KCsSb$_{2}$STe$_{2}$Se (No. 1) | AK13 | mean electronic relative permittivity: 4.722 | long-wavelength refractive index (mean over directions): 2.173
Cu$_{2}$Sr$_{3}$O$_{5}$ (No. 71) | r²SCAN | energy of formation: -2.1 eV per atom
InSb$_{2}$Te (No. 2) | GGA-PBEsol | bulk modulus: 45 GPa
Zn4SSe2Te (Pmm2) | MS0 | calculated band gap: 1.5 eV
AlNi$_{4}$Y (No. 65) | r²SCAN | density of states within about 0.2 eV of the Fermi level: 0.526 states/eV per atom | resistivity times mean free path, ρλ (mean over directions): 14.13 10⁻¹⁶ Ω m²
Sn$_{3}$CdZnO$_{8}$ (No. 8) | r²SCAN+D3(BJ) | static permittivity: 11
hcp nickel (No. 194) | WC | net moment: 0.6 μB per atom [experiment: Ni (fcc, Fm-3m): saturation moment per atom = 0.61 μB (0 K)]
AuCaF$_{5}$ (No. 2), +1% biaxial strain in the (001) plane | r²SCAN | calculated smallest direct gap: 2.994 eV
AlKTe$_{2}$ (No. 140) | BEEF-vdW | energy of formation: -0.8 eV per atom
Ag$_{2}$RbFrTe$_{2}$ (No. 164), +1.12% shear strain between [11-20] and [1-100] | HISS | calculated smallest direct gap: 1.506 eV | energy relative to the unstrained cell: 0.261 meV/atom | shear stress: 0.203 GPa
PdCo$_{2}$FeN (No. 123), +1.12% shear strain between [110] and [001] | GGA-PBEsol | density of states within about 0.2 eV of the Fermi level: 0.914 states/eV per atom | spin polarisation near the Fermi level: -60.78 % | largest spin moment on one atom: 2.507 μB | energy relative to the unstrained cell: 0.380 meV/atom | shear stress: 1.015 GPa
BiBa$_{4}$As$_{3}$O$_{10}$ (No. 1) | GGA-PBEsol | hole mass (harmonic mean over directions): 2.556 m_e | shear modulus (Hill average): 20.41 GPa | Young's modulus (Hill average): 53.55 GPa | Poisson's ratio (Hill average): 0.312 | longitudinal speed of sound in a polycrystal: 3.489 km/s | transverse speed of sound in a polycrystal: 1.825 km/s
Sc9Hf2Zr (Immm) | r²SCAN | density: 4.932 g/cm³ | mean distance to the nearest neighbour: 3.217 Å | lattice constant a: 4.599 Å | lattice constant b: 9.040 Å | lattice constant c: 13.81 Å | mean distance from Zr to its 12 nearest neighbours: 3.241 Å
GaRbAsH (No. 156) | GGA-PBEsol | energy of formation: -0.4 eV per atom
Mg$_{2}$SSe (No. 115) | mBEEF | volume: 24 Å³ per atom
GeO (germanous oxide) (No. 198) | PET-MAD-S 1.6 (machine-learned potential) | volume: 14 Å³ per atom
SnGe3S8 (P1) | GGA-PBEsol | transverse speed of sound in a polycrystal: 1.815 km/s | elastic Debye temperature: 204.7 K
LuAl (Pm-3m), -0.8% uniaxial strain along [001] | HSE | volume: 22 Å³ per atom
Ge$_{3}$N$_{4}$ (trigermanium tetranitride) (No. 159), +1.2% uniaxial strain along [11-20] | PBEsol0 | calculated smallest direct gap: 4.467 eV
Cr2Zn (I4/mmm), on the lattice of Cr2Al | GGA-PBEsol (remark: without LO-TO splitting) | top optical phonon: 298 cm⁻¹
V$_{2}$TaN$_{3}$ (No. 155) | PET-OMat-S (machine-learned potential) | shear modulus (Hill average): 227.8 GPa | Young's modulus (Hill average): 558.5 GPa | elastic constant C11: 631.2 GPa | elastic constant C12: 189.7 GPa | elastic constant C13: 154.5 GPa | elastic constant C33: 804.8 GPa
GeN$_{3}$Cl (No. 11) | WC (remark: doubtful) | mean electron mass: 1.43 electron masses
MgCd$_{2}$S$_{2}$Te (No. 44) | TPSS | volume: 28 Å³ per atom
In$_{2}$AuNi (No. 160), on the lattice of NiAuAg2 | r²SCAN | mean distance to the nearest neighbour: 2.632 Å | mean distance from the In site to its 12 nearest neighbours: 2.895 Å
corundum-type indium sulphide | HSE (remark: doubtful: it includes the strain energy of another functional's geometry) | energy of formation: -0.6 eV per atom [experiment: In2S3 (I41/amd): formation enthalpy = -360 kJ/mol, or -0.74 eV/atom (298 K, thermochemical tables)]
FeIr3 (P4/mmm), +0.75% biaxial strain in the (001) plane | LDA | net moment: 0.0 μB per atom
cubic aluminium nitride (No. 216), +2% biaxial strain in the (001) plane, other dimensions held | r²SCAN | mean distance to the nearest neighbour: 1.916 Å | shortest distance from Al to its first shell of neighbours: 1.916 Å | longest distance from Al to its first shell of neighbours: 1.916 Å
MoCuAl4 (R-3m) | HSE12 | calculated band gap: 0.0 eV
AgCuAl (P-6m2) | SevenNet-0 (machine-learned potential) | lowest optical phonon at the zone centre (negative if imaginary): 22.90 cm⁻¹
TiHf$_{2}$N$_{2}$ (No. 166), +1.12% shear strain between [0001] and [1-100] | GGA-PBEsol | energy relative to the unstrained cell: 0.579 meV/atom | shear stress: 1.217 GPa
CuPdSr$_{2}$ (No. 160), -1% biaxial strain in the (11-20) plane | r²SCAN | volume: 32 Å³ per atom
Nb$_{4}$Ti$_{2}$C$_{3}$ (No. 164) | GGA-PBEsol | lowest optical phonon at the zone centre (negative if imaginary): -63.21 cm⁻¹